| Formula | Symmetry | Case | experiment | Theory | Remark | Result |
|---|---|---|---|---|---|---|
| Mn2ZnS3 | C2/c | - | - | optB88-vdW | not the ground state; doubtful: it includes the strain energy of another functional's geometry | total energy with respect to the Immm-ordered phase -3.422 meV/atom |
| Cr3Ge | Pm-3n | -2% uniaxial strain along [110] | unstrained Cr3Ge (cubic, Pm-3n): density 7.68 g/cm³ | GGA-PBEsol | - | calculated density 8.253 g/cm^3; mean distance to the closest neighbouring atom 2.315 angstrom; shortest Ge nearest-neighbour distance 2.493 angstrom; maximum first-shell bond length around germanium 2.537 angstrom; mean ε$_{trans}$ 0.546 % |
| rhombohedral MgSiN$_{2}$ | R3m, no. 160 | (0001) plane strained biaxially by -1.5% | - | GGA-PBE | - | lowest ω$_{opt}$(Γ) (< 0 if imaginary) 197.8 cm⁻¹ |
| orthorhombic Rb$_{2}$Pd$_{3}$Se$_{4}$ | Fddd, no. 70 | - | - | HSE | - | computed smallest direct gap 2.027 eV |
| SrGa2 | P6/mmm | - | - | SCAN | - | mean atomic volume 25.6 A^3/atom |
| trigonal Ge$_{2}$Si$_{9}$C | P3m1, no. 156 | - | - | PET-MAD-S 1.6 (machine-learned potential) | without LO-TO splitting | highest optical phonon frequency at Γ 730 cm⁻¹ |
| tetragonal MoNbCo$_{6}$ | P4/mmm, no. 123 | - | - | DFT-LDA | - | mean atomic volume 11.0 A^3/atom |
| orthorhombic NbMo$_{3}$S$_{8}$ | Imm2, no. 44 | uniaxial strain ε = -1.6% along [100] | - | PBE+D3(BJ) | - | a 3.139 angstrom; length of lattice vector b 23.86 angstrom; c lattice constant 5.547 angstrom; calculated density 5.093 g/cm^3; mean distance to the closest neighbouring atom 2.402 angstrom; shortest Nb nearest-neighbour distance 2.426 angstrom |
| monoclinic CaMnO$_{2}$ | C2/m, no. 12 | - | - | GGA-PBE | - | calculated density 4.227 g/cm^3; mean distance to the closest neighbouring atom 2.295 angstrom; a 5.705 angstrom; length of lattice vector b 3.303 angstrom; c lattice constant 5.635 angstrom; conventional-cell β 110.0 deg |
| rhombohedral PbSiO$_{3}$ | R32, no. 155 | - | PbSiO3 (P2/c): volume 14.79 Å³/atom (diffraction) | GGA-PBEsol | - | mean atomic volume 11.7 A^3/atom |
| ScCl3 | R-3 | +3% biaxial strain in the (0001) plane | unstrained ScCl3 (R-3): volume 26.11 Å³/atom (293 K, diffraction) | DFT-LDA | - | mean atomic volume 24.5 A^3/atom |
| IrCuAl6 | P-6m2 | - | - | MACE-MPA-0 (machine-learned potential) | - | elastic stiffness coefficient c$_{11}$ 127.2 GPa; elastic stiffness coefficient c$_{12}$ 159.7 GPa; elastic stiffness coefficient c$_{13}$ 55.00 GPa; elastic stiffness coefficient c$_{33}$ 230.6 GPa; elastic stiffness coefficient c$_{44}$ 23.52 GPa |
| tetragonal ordered Fe$_{3}$Ge$_{0.5}$Si$_{0.5}$ | P4/mmm, no. 123 | (001) plane strained biaxially by -1% | - | GGA-PBE | - | density of states within about 0.2 eV of the Fermi energy 0.728 states/eV per atom; DOS spin polarization near E$_{F}$ -61.85 %; maximum local spin moment 2.156 μB; ΔE vs. the undeformed cell 1.329 meV/atom; mean in-plane stress σ$_{∥}$ (positive = tensile) -1.847 GPa |
| rhombohedral Ge$_{4}$SnSeTe$_{4}$ | R3m, no. 160 | - | - | r²SCAN | doubtful: it includes the strain energy of another functional's geometry | ΔE$_{f}$ -0.09 eV/atom |
| trigonal Ru$_{2}$Ir$_{5}$Co$_{5}$ | P3m1, no. 156 | - | - | GGA-PBEsol | - | a 2.657 angstrom; c lattice constant 24.72 angstrom; calculated density 16.02 g/cm^3; mean distance to the closest neighbouring atom 2.526 angstrom; shortest Ir nearest-neighbour distance 2.550 angstrom; maximum first-shell bond length around iridium 2.718 angstrom |
| orthorhombic MoCoCu$_{2}$ | Amm2, no. 38 | uniaxial strain ε = +3% along [100] | - | GGA-PBE | - | computed band gap 0.00 eV |
| TiGeO4 | Pmmm | +2% uniaxial strain along [100] | - | HSE | - | computed smallest direct gap 2.847 eV |
| tetragonal Na$_{2}$TaNbO$_{6}$ | P4mm, no. 99 | - | - | r²SCAN | doubtful | CBM effective mass 0.45 m_e |
| orthorhombic ThCoGa$_{4}$ | Cmcm, no. 63 | - | - | r2SCAN+SOC | - | mean atomic volume 17.6 A^3/atom |
| MnPbO4 | Cmmm | - | - | PET-OMat-S (machine-learned potential) | - | lowest ω$_{opt}$(Γ) (< 0 if imaginary) 24.46 cm⁻¹ |
| Ge3Si3N8 | Imm2 | -2.25% biaxial strain in the (001) plane | - | GGA-PBEsol | - | maximum first-shell bond length around germanium 2.022 angstrom; lattice strain Δd/d$_{0}$ of the (001) planes 1.816 % |
| tetragonal LaRhAs | I4$_{1}$md, no. 109 | uniaxial strain ε = -1.5% along [110] | unstrained LaRhAs (I41md): a = 4.187, c = 14.95 Å (diffraction) | r²SCAN | - | a 4.176 angstrom; c lattice constant 15.08 angstrom; calculated density 8.003 g/cm^3; mean distance to the closest neighbouring atom 2.695 angstrom; shortest La nearest-neighbour distance 3.169 angstrom; maximum first-shell bond length around lanthanum 3.297 angstrom |
| tetragonal Zr$_{4}$CP$_{4}$ | I4/mmm, no. 139 | - | - | GGA-PBEsol | - | a 4.586 angstrom; c lattice constant 20.18 angstrom; calculated density 3.920 g/cm^3; mean distance to the closest neighbouring atom 2.438 angstrom |
| L12 Pt$_{3}$Ni | - | (001) plane strained biaxially by +0.5% | - | MEAM (force field) | - | ΔE vs. the undeformed cell 0.606 meV/atom; mean in-plane stress σ$_{∥}$ (positive = tensile) 1.362 GPa |